DFT results

According to LDA, Cu5Co in No. 10 has a net spin moment of 0.20 Bohr magnetons per atom. According to r²SCAN, V2ZnO6 in No. 38 ((001) biaxial strain, ε = +2%) has an atomic volume of 15.1 Å³ per atom. Experimentally, unstrained V2ZnO6 (C2) has a volume of 11.07 Å³/atom (diffraction). According to PET-OMat-S (machine-learned potential), CoPtNi4 in P2/m has a highest Gamma-point phonon wavenumber of the calculated cell of 274.0 1/cm. According to DD-r2SCANH, Be2ZnSe3 in Cc has a computed E_g^dir of 4.351 eV. According to HSE06, ordered Si0.5Sn0.5 in No. 187 (at a pressure of 1.5 GPa) has a lattice parameter a of 4.195 angstrom, a c of 6.928 angstrom, a density of 4.617 g/cm^3, a mean nearest-neighbor separation of 2.466 angstrom, a smallest first-neighbour distance of silicon of 2.354 angstrom and a longest Si–X distance (X = first-shell neighbor) of 2.578 angstrom. At the r²SCAN level, GaNi2Y2 in No. 71 ((001) biaxial strain, ε = -1.5%) (remark: without LO-TO splitting) shows a highest optical phonon frequency at Γ of 226 1/cm. According to HSE06, Sr2AlFeO6 in Fm-3m (remark: not the ground state; doubtful: the cell and its end members may not have kept one structure) has an enthalpy of mixing ΔH_mix from the Pm-3m end members SrFeO3 and SrAlO3 of -44.94 meV per atom. At the LDA level, PbZnAg2Te4 in No. 82 shows a formation energy per atom of -0.11 eV per atom. According to HSE06, VTa2CN2 in No. 40 has a formation energy per atom of -0.86 eV per atom. According to PBEsol, B2 GaCo (remark: without LO-TO splitting) has a highest optical phonon frequency at Γ of 246 1/cm. At the vdW-DF3-opt1 level, Sn4Cu in No. 68 (+2% uniaxial strain parallel to [010]) shows a N(E) within ~0.2 eV of E_F of 0.442 states/eV per atom. At the HSE06 level, NbNiSn in F-43m shows a N(E) within ~0.2 eV of E_F of 0.728 states/eV per atom and a Fermi-surface average of v_F of 3.600 10⁵ m/s. At the MN15-L level, LaNiO2 in P4/mmm (-1% biaxial strain in the (100) plane) shows a net spin moment of 0.16 Bohr magnetons per atom. At the r²SCAN level, PdKCsGe2 in No. 187 ((10-10) biaxial strain, ε = +2%) shows an atomic volume of 43.5 Å³ per atom. At the r2SCAN+D3(BJ) level, HfTe2 in P63mc (at 1.5 GPa) shows a lowest zone-center optical phonon frequency (negative if imaginary) of 20.61 1/cm. At the r²SCAN level, La2Cs2SSe3 in No. 156 ((0001) biaxial strain, ε = +0.75%) (remark: without LO-TO splitting) shows a highest optical phonon frequency at Γ of 228 1/cm. At the PBEsol level, tetragonal NbKO3 (-4.5% uniaxial strain parallel to [001]) shows an atomic volume of 12.4 Å³ per atom. Experimentally, unstrained NbKO3 (P4mm) has a volume of 12.98 Å³/atom (diffraction). At the HSE06+D3 level, ordered GaTe0.5S0.5 in No. 186 ((0001) biaxial strain, ε = +1.6%) shows an out-of-plane strain normal to (0001) of -0.814 %. At the PBEsol level, double perovskite NbAlSr2O6 shows a K_0 of 180 GPa. At the WC level, ordered PtSi0.75Ge0.25 in No. 6 (-1% uniaxial strain parallel to [001]) shows a N(E) within ~0.2 eV of E_F of 0.237 states/eV per atom. At the r²SCAN level, Ba2ZnWSe6 in Fm-3m shows a density of 6.312 g/cm^3, a mean nearest-neighbor separation of 2.732 angstrom, a lattice parameter a of 10.16 angstrom and an average distance from the Se site to its 2 nearest neighbors of 2.541 angstrom. At the LDA level, KCs2AsF6 in No. 225 shows an atomic volume of 18.1 Å³ per atom. According to r2SCAN+SOC, hexagonal La2O3 in No. 164 (+0.75% uniaxial strain parallel to [1-100]) has a strain energy of 0.250 meV per atom and a uniaxial stress (+ tensile, − compressive) of 0.642 GPa. At the r²SCAN level, Ag2B in No. 164 shows a ρλ along the c-axis of 17.45 10⁻¹⁶ Ω m². At the TASK level, AuSiAs in R3m (remark: doubtful) shows a harmonic average of the effective mass of holes over crystal directions of 0.202 m₀. At the HSE06 level, ZnSbAs in No. 156 shows a formation energy per atom of 0.10 eV per atom. According to MS1, TaK2FrO4 in No. 121 has a harmonic average of the effective mass of holes over crystal directions of 3.047 m₀. At the r²SCAN level, ZnCd4Mg2S7 in No. 160 shows an atomic volume of 23.7 Å³ per atom. According to MACE-MPA-0 (machine-learned potential), Al3CuNiIr in No. 99 (remark: without LO-TO splitting) has a highest optical phonon frequency at Γ of 360 1/cm. According to PET-OMat-S (machine-learned potential), InZnNb4Hf4 in No. 65 has a lowest zone-center optical phonon frequency (negative if imaginary) of 75.57 1/cm. According to r²SCAN, InScLa2O in No. 123 has a computed electronic band gap of 0.00 eV. At the r²SCAN level, ordered Mg0.4Cd0.6S in No. 160 shows an atomic volume of 24.3 Å³ per atom.